Calculations on NiTeO4 [Imma] (temp. 300 K) with r2SCAN+U yield a κph ∥ a of 12 W/(m K), a κ_lat (b axis) of 22 W/(m K) and a lattice thermal conductivity along the c axis of 10 W/(m K).

With r²SCAN, we obtain for durangite (NaAl(AsO4)F) (temp. 300 K) a κL of 6.0 W/(m K), an isotopically pure κph of 6.0 W/(m K), a κL at 100 nm grain size of 4.6 W/(m K), a phonon thermal diffusivity of 2.2 mm²/s, an isochoric heat capacity per unit volume of 2.70 MJ/(m³ K) and a heat-capacity-weighted anharmonic phonon linewidth as a percentage of frequency of 2.1.

Calculations on CaCuO2 [Cmmm] (temp. 600 K) with r²SCAN yield a κph ∥ a of 3.4 W/(m K), a κ_lat (b axis) of 3.8 W/(m K) and a lattice thermal conductivity along the c axis of 3.3 W/(m K).

With r²SCAN, we obtain for layered perovskite BaLa2In2O7 (temp. 300 K) a κph ∥ a of 2.4 W/(m K), a κ_lat (b axis) of 2.4 W/(m K) and a lattice thermal conductivity along the c axis of 2.1 W/(m K).

With r²SCAN, we obtain for MoO3 [P6_3/m] (temp. 300 K) a κL of 4.1 W/(m K), an isotopically pure κph of 4.1 W/(m K), a κL at 100 nm grain size of 2.9 W/(m K), a phonon thermal diffusivity of 2.1 mm²/s, an isochoric heat capacity per unit volume of 1.95 MJ/(m³ K) and a heat-capacity-weighted anharmonic phonon linewidth as a percentage of frequency of 2.2.

Calculations on ZnMnScS4 [Imma] (temp. 600 K) with r²SCAN (remark: metallic, and in good metals electrons carry most of the heat; the lattice part leaves out scattering by electrons, so may be too high) yield a κL of 2.7 W/(m K), an isotopically pure κph of 2.7 W/(m K), a κL at 100 nm grain size of 1.9 W/(m K), a phonon thermal diffusivity of 1.3 mm²/s, an isochoric heat capacity per unit volume of 2.07 MJ/(m³ K) and a heat-capacity-weighted anharmonic phonon linewidth as a percentage of frequency of 5.9.

With r²SCAN, we obtain for Mn2CoGe [Imm2] (temp. 300 K) (remark: metallic, and in good metals electrons carry most of the heat; the lattice part leaves out scattering by electrons, so may be too high) a κph ∥ a of 7.1 W/(m K), a κ_lat (b axis) of 6.9 W/(m K) and a lattice thermal conductivity along the c axis of 5.3 W/(m K).

With r²SCAN, we obtain for chalcopyrite ZnGeN2 (temp. 600 K) a κph ∥ a of 27 W/(m K), a κ_lat (b axis) of 27 W/(m K) and a lattice thermal conductivity along the c axis of 30 W/(m K).

Calculations on Bi2Te2S [R3m] (temp. 300 K) with r2SCAN+rVV10 yield a κL of 1.2 W/(m K), an isotopically pure κph of 1.2 W/(m K), a κL at 100 nm grain size of 0.92 W/(m K), a phonon thermal diffusivity of 0.97 mm²/s, an isochoric heat capacity per unit volume of 1.28 MJ/(m³ K) and a heat-capacity-weighted anharmonic phonon linewidth as a percentage of frequency of 4.1.

Calculations on BaGe(AsO4)2 [C2/m] (temp. 600 K) with r²SCAN yield a κL of 1.5 W/(m K), an isotopically pure κph of 1.5 W/(m K), a κL at 100 nm grain size of 1.4 W/(m K), a phonon thermal diffusivity of 0.55 mm²/s, an isochoric heat capacity per unit volume of 2.67 MJ/(m³ K) and a heat-capacity-weighted anharmonic phonon linewidth as a percentage of frequency of 7.2.

With r2SCAN+U, we obtain for SrMn(SO4)2 [R-3] (temp. 300 K) a κL of 1.7 W/(m K), an isotopically pure κph of 1.7 W/(m K), a κL at 100 nm grain size of 1.5 W/(m K), a phonon thermal diffusivity of 0.74 mm²/s, an isochoric heat capacity per unit volume of 2.27 MJ/(m³ K) and a heat-capacity-weighted anharmonic phonon linewidth as a percentage of frequency of 4.3.

Calculations on Sr3Al3Ge2SbO14 [P321] (temp. 300 K) with r²SCAN yield a κL of 2.3 W/(m K), an isotopically pure κph of 2.3 W/(m K), a κL at 100 nm grain size of 2.0 W/(m K), a phonon thermal diffusivity of 1.0 mm²/s, an isochoric heat capacity per unit volume of 2.28 MJ/(m³ K) and a heat-capacity-weighted anharmonic phonon linewidth as a percentage of frequency of 2.3.

Calculations on BP [R-3m] (at 300 K) with r²SCAN yield a κph ∥ a of 380 W/(m K), a κ_lat (b axis) of 380 W/(m K) and a lattice thermal conductivity along the c axis of 320 W/(m K). Measurements on BP (F-43m) find a thermal conductivity of 490 W/(m K) (295 K, time-domain thermoreflectance). Measurements on BP (zincblende, F-43m) find a thermal conductivity of 4.6 W/(cm K).

Calculations on CuFeAlO4 [P4122] (at 600 K) with r2SCAN+U yield a κL of 2.3 W/(m K), an isotopically pure κph of 2.3 W/(m K), a κL at 100 nm grain size of 2.0 W/(m K), a phonon thermal diffusivity of 0.61 mm²/s, an isochoric heat capacity per unit volume of 3.85 MJ/(m³ K) and a heat-capacity-weighted anharmonic phonon linewidth as a percentage of frequency of 7.2.

Calculations on NaNd2RuO6 [P2_1/c] (temp. 300 K) with r²SCAN yield a κL of 3.1 W/(m K), an isotopically pure κph of 3.1 W/(m K), a κL at 100 nm grain size of 2.2 W/(m K), a phonon thermal diffusivity of 1.2 mm²/s, an isochoric heat capacity per unit volume of 2.56 MJ/(m³ K) and a heat-capacity-weighted anharmonic phonon linewidth as a percentage of frequency of 3.0.

Calculations on Sr2SnSbAs [P2_1/m] (temp. 300 K) with r2SCAN+rVV10 yield a κph ∥ a of 1.3 W/(m K), a κ_lat (b axis) of 2.6 W/(m K) and a lattice thermal conductivity along the c axis of 1.6 W/(m K).

With r²SCAN, we obtain for KYbSiS4 [P21] (at 300 K) a κL of 1.0 W/(m K), an isotopically pure κph of 1.0 W/(m K), a κL at 100 nm grain size of 0.79 W/(m K), a phonon thermal diffusivity of 0.70 mm²/s, an isochoric heat capacity per unit volume of 1.49 MJ/(m³ K) and a heat-capacity-weighted anharmonic phonon linewidth as a percentage of frequency of 3.2.

Calculations on SrTaO3 [Pnma] (temp. 300 K) with r²SCAN (remark: metallic, and in good metals electrons carry most of the heat; the lattice part leaves out scattering by electrons, so may be too high) yield a κph ∥ a of 5.8 W/(m K), a κ_lat (b axis) of 6.0 W/(m K) and a lattice thermal conductivity along the c axis of 5.9 W/(m K).

With r²SCAN, we obtain for BaSr3Zr4O12 [Pm] (at 300 K) a κL of 2.7 W/(m K), an isotopically pure κph of 2.7 W/(m K), a κL at 100 nm grain size of 2.2 W/(m K), a phonon thermal diffusivity of 1.1 mm²/s, an isochoric heat capacity per unit volume of 2.42 MJ/(m³ K) and a heat-capacity-weighted anharmonic phonon linewidth as a percentage of frequency of 3.8.

With r2SCAN+rVV10, we obtain for LaYTe3 [Cmcm] (temp. 600 K) a κph ∥ a of 0.96 W/(m K), a κ_lat (b axis) of 0.55 W/(m K) and a lattice thermal conductivity along the c axis of 0.69 W/(m K).

Calculations on RbInS2 [I4/mcm] (temp. 300 K) with r2SCAN+rVV10 yield a κph ∥ a of 2.2 W/(m K), a κ_lat (b axis) of 2.2 W/(m K) and a lattice thermal conductivity along the c axis of 5.8 W/(m K).

Calculations on Ba3AlP3 [Cmce] (temp. 300 K) with r2SCAN+rVV10 yield a κph ∥ a of 1.4 W/(m K), a κ_lat (b axis) of 1.6 W/(m K) and a lattice thermal conductivity along the c axis of 1.6 W/(m K).

Calculations on AgCuCdGeSe4 [I-4] (temp. 300 K) with r2SCAN+rVV10 yield a κL of 1.1 W/(m K), an isotopically pure κph of 1.1 W/(m K), a κL at 100 nm grain size of 0.79 W/(m K), a phonon thermal diffusivity of 0.65 mm²/s, an isochoric heat capacity per unit volume of 1.63 MJ/(m³ K) and a heat-capacity-weighted anharmonic phonon linewidth as a percentage of frequency of 4.8.

With r2SCAN+U, we obtain for alpha-PbO2-type MnF2 (temp. 300 K) a κph ∥ a of 4.0 W/(m K), a κ_lat (b axis) of 3.9 W/(m K) and a lattice thermal conductivity along the c axis of 4.7 W/(m K). In the lab, MnF2 (P42/mnm) shows a thermal conductivity of 7.7 W/(m K) (single crystal, along a, 300 K).